Computed values

With vdW-DF3-opt2, we obtain for α-Li2IrO3 (C2/m) a net magnetization of 0.16 Bohr magnetons per atom.

As measured, CrNaSi2O6 (C2/c) has a volume of 10.50 Å³/atom (297 K, diffraction). Calculations on kosmochlor (CrNaSi2O6) with r2SCAN+U yield a volume of 10.5 A^3/atom.

In experiments on RuAl (Pm-3m), a = 2.992 Å (diffraction). With rev-vdW-DF2, we obtain for B2 RuAl (Pm-3m) an a-axis length of 2.991 angstrom.

As measured, Na2O (Fm-3m) has a volume of 14.25 Å³/atom (diffraction). Calculations on antifluorite Na2O with revTPSS yield a volume of 14.3 A^3/atom.

When Fe2B (I4/mcm) is measured, a = 5.11, c = 4.249 Å (CuAl2 type). With r²SCAN, we obtain for tetragonal Fe2B (I4/mcm) an a-axis length of 5.090 angstrom and a c of 4.238 angstrom.

Calculations on MAX-phase AlTi2N with B3LYP yield an elastic stiffness coefficient c33 of 295 GPa, an elastic stiffness coefficient c44 of 124 GPa and an elastic stiffness coefficient c66 of 126 GPa.

Calculations on PbFeO4B (Pnma, #62) with PBE0 yield a formation enthalpy of -1.88 eV per atom.

Calculations on eta-Ni3Ti (P63/mmc, #194) with vdW-DF-cx yield an elastic stiffness coefficient c33 of 397 GPa, an elastic stiffness coefficient c44 of 92.2 GPa and an elastic stiffness coefficient c66 of 112 GPa.

Calculations on bcc Mo with r2SCAN0 yield a net magnetization of 0.00 Bohr magnetons per atom.

With r2SCAN+D4, we obtain for layered CoLiO2 (remark: the highest of several in any direction) a zone-centre longitudinal optic mode frequency of 691 cm⁻¹.

Calculations on Ti3Nd2BaO10 (P21/m, #11) with r2SCANh (remark: it relaxed far from the starting structure; of the electrons alone, at long wavelengths) yield a real part of the refractive index of 2.15 and a refractive index anisotropy (Δn) of 0.0698.

With PBEsol with ACBN0's U's, we obtain for Ba2HgS5 (Pnma) (on the r2SCAN+rVV10 structure) a calculated band-gap energy of 2.35 eV.

Calculations on tetragonal AuCsI3 perovskite with r²SCAN yield a formation enthalpy of -0.84 eV per atom.

Calculations on Pd2TiIn (Fm-3m) with r²SCAN yield a net magnetization of 0.00 Bohr magnetons per atom.

Experiment gives Ag3Ba4Ge20 (Pm-3n) a volume of 23.59 Å³/atom (diffraction). With HSE, we obtain for Ag3Ba4Ge20 (Pm-3n, #223) a volume of 24.0 A^3/atom.

Measurements on SnCaO3 (Pnma) find a = 3.93 Å (E2_1 (perovskite type), on the paper's own axes). Calculations on orthorhombic SnCaO3 with GGA-PBEsol yield an a-axis length of 5.687 angstrom, a b of 7.890 angstrom and a c of 5.506 angstrom.

Measurements on LiTaO3 (R3c) find a smallest direct gap of 4.9 eV (298 K). Calculations on ferroelectric LiTaO3 (R3c) (on the r2SCAN structure) with DD-r2SCANH with spin-orbit coupling yield a calculated E_g^dir of 6.12 eV.

Calculations on Sn3NaK3Se8 (P4/nbm, #125) with RPBE yield an a-axis length of 8.736 angstrom and a c of 14.153 angstrom.

In experiments on ThRh3 (Pm-3m), the volume is 17.82 Å³/atom (diffraction). Calculations on ThRh3 (Pm-3m) with MACE-MPA-0 (a learned potential that was trained on PBE), at its own relaxed structure and not DFT's yield a volume of 17.7 A^3/atom.

Calculations on Cs3Sb2Br9 (P-3m1, #164) with BEEF-vdW yield a formation enthalpy of -1.26 eV per atom.

Experiment gives Sr2TiO4 (I4/mmm) a band gap of 3.52 eV (powder, 295 K, diffuse reflectance). With r2SCAN+D4, we obtain for Ruddlesden-Popper Sr2TiO4 (I4/mmm) a calculated band-gap energy of 2.44 eV.

Calculations on Co3Lu (R-3m, #166) with HSE06+D3 yield a volume of 14.4 A^3/atom.

With AM05, we obtain for defect chalcopyrite Ga2ZnS4 a volume of 20.8 A^3/atom.

With G0W0 from r2SCAN, we obtain for La10OSe14 (I41/acd) (on the r2SCAN+rVV10 structure) a calculated band-gap energy of 2.82 eV.